Calculated properties

Cu4MoNi3 [P-4m2], using the CoNi3Cu4 cell parameters by DFT-HSE06 -> calculated band gap Eg 0.00 eV
Cu2O4Sr [I41/a], [110]–[001] shear strain: +1.2% by DFT-r2SCAN -> E_strain 0.253 meV/atom, τ 0.577 GPa
TaFeNi2 [P4/mmm] by BLYP -> volume per atom 12.8 Å3/atom
BaPtSi3 [I4mm], biaxial ε∥ = -4.5%, (001) plane by DFT-r2SCAN -> perpendicular strain ε⊥ along the (001) normal 3.681 %
C18H16S2 [P21/c], external pressure of 4.5 GPa by rVV10 -> volume per atom 8.2 Å3/atom [experiment: C18H16S2 (P21/c) at ambient pressure: volume 10.58 Å³/atom (300 K, diffraction)]
BiGaSn [I4mm] by DFT-r2SCAN -> formation enthalpy 0.22 eV per atom
AlSbSe [Cm] by r2SCAN+rVV10 -> ⟨dNN⟩ (Al site, 4-fold coordination) 2.504 Å
Co5Pd [P-3m1] by DFT-HSE06 -> net spin moment 1.65 Bohr magnetons per atom
Ga3Pt5 [Pbam] by DFT-r2SCAN -> maximum first-shell Ga–neighbour separation r_max 3.098 Å
B2Ir3U [P6/mmm], [0001] axis strained by +1.5%, remaining dimensions unchanged by PBEsol+SOC -> calculated band gap Eg 0.00 eV [experiment: unstrained B2Ir3U (phase not stated): band gap 0 eV (a metal, no gap)]
As2Nb3P2Ta [Cm], biaxial ε∥ = +0.75%, (001) plane by HSEsol -> calculated band gap Eg 0.00 eV
AuCu3-type Sn3Y [Pm-3m] by HSE12s -> N(E) within ~0.2 eV of EF 0.420 states/eV per atom, average vF 7.923 10⁵ m/s